beta-quartz GeO2 (space group P6222, #180) | HSE06@PBE | calculated smallest direct gap 4.924 eV [observed: GeO2 (rutile, P42/mnm): optical gap 5.35 eV (direct-allowed transition)]
NiSi (space group Pmmn, #59), -1.2% uniaxial strain along [010] | MACE-MPA-0 (machine-learned potential) (remark: doubtful: it relaxed to a cell whose proportions differ from the given one's by over 8%) | volume 11.5 Å³ per atom [observed: unstrained NiSi (Pnma): volume 12.10 Å³/atom (diffraction)]
Eu2HgCd (space group Fm-3m), on the lattice of Eu2HgIn | DFT (PBE) | net moment 3.53 μB per atom
YScAlN3 (space group C2/m, #12) | PET-OMAD-S (machine-learned potential) | shear modulus (Hill average) 125.1 GPa | Young's modulus (Hill average) 303.8 GPa | Poisson's ratio (Hill average) 0.214 | longitudinal speed of sound in a polycrystal 8.365 km/s | transverse speed of sound in a polycrystal 5.045 km/s | elastic Debye temperature 737.5 K